Computed values

Formula & Symmetry & System & experiment & Method & Remark & Result \\
\hline
PdSn intermetallic & P6$_{3}$/mmc, #194 & - & - & DFT (r2SCAN) & without LO-TO splitting & top optical phonon 210 cm-1 \\
zirconium aluminum germanide Zr$_{4}$AlGe & I422, #97 & - & - & PET-OMAD-S (machine-learned potential) & without LO-TO splitting & top optical phonon 310 cm-1 \\
Ag$_{5}$H$_{4}$F & R$\bar{3}$m, #166 & in the Na$_{5}$H$_{4}$F lattice & - & hybrid DFT (HSE06) & - & mean distance to the nearest neighbour 2.280 Å; mean distance from the Ag site to its 6 nearest neighbours 2.397 Å \\
Sc$_{4}$S$_{3}$O$_{3}$ & C2, #5 & - & - & hybrid DFT (HSE06) & - & energy of formation -2.86 eV/atom \\
scandium gold fluoride ScAuF$_{4}$ & P4/mmm, #123 & - & - & DFT (PBEsol) & doubtful: the cell is unstable against strain in DFT & elastic constant C11 145.8 GPa; elastic constant C12 101.9 GPa; elastic constant C13 60.85 GPa; elastic constant C33 178.9 GPa; elastic constant C44 -79.35 GPa \\
CoGeSi & P21/m & - & - & DFT (PBEsol) & - & energy of formation -0.29 eV/atom \\
NaLaSe2 & P-3m1 & - & - & PET-OMAD-S (machine-learned potential) & - & volume 28.5 Å³/atom \\
Ta3NbV6Al2 & R3m & - & - & DFT (r2SCAN) & - & volume 15.1 Å³/atom \\
Ag3Ga & Pm-3m & -0.8% biaxial strain in the (111) plane & - & hybrid DFT (HSE06) & - & density of states within about 0.2 eV of the Fermi level 0.278 states/eV per atom; mean Fermi velocity 12.91 10⁵ m/s; energy relative to the unstrained cell 1.152 meV/atom; mean in-plane stress, positive in tension -1.385 GPa \\
AlGa$_{2}$PAs$_{2}$ & I$\bar{4}$m2, #119 & - & - & BEEF-vdW & - & volume 22.9 Å³/atom \\
MnPt$_{3}$ intermetallic & Pm$\bar{3}$m, #221 & in the MnFe$_{3}$ lattice & - & DFT-LDA & - & lowest optical phonon at the zone centre (negative if imaginary) 241.1 cm⁻¹ \\
strontium iridium copper nitride Sr$_{2}$IrCuN$_{2}$ & Pmmm, #47 & in the Ca$_{2}$IrCuN$_{2}$ lattice & - & EV93 & - & density of states within about 0.2 eV of the Fermi level 0.322 states/eV per atom \\
SrAg$_{2}$Y intermetallic & Fm$\bar{3}$m, #225 & - & - & DFT (PBEsol) & - & lowest optical phonon at the zone centre (negative if imaginary) 61.74 cm⁻¹; electrons' mean free path at 300 K 6.306 nm \\
Nb$_{3}$Au intermetallic & Pm$\bar{3}$n, #223 & - & band gap = 0 eV (a metal, no gap) & HISS & - & calculated band gap 0.00 eV \\
Ga2AlInO6 & Cm & - & - & DFT (PBEsol) & - & energy of formation -2.11 eV/atom \\
HgAlSBr & P3m1 & - & - & PET-OMat-S+D3(BJ) (machine-learned potential) & - & volume 27.1 Å³/atom \\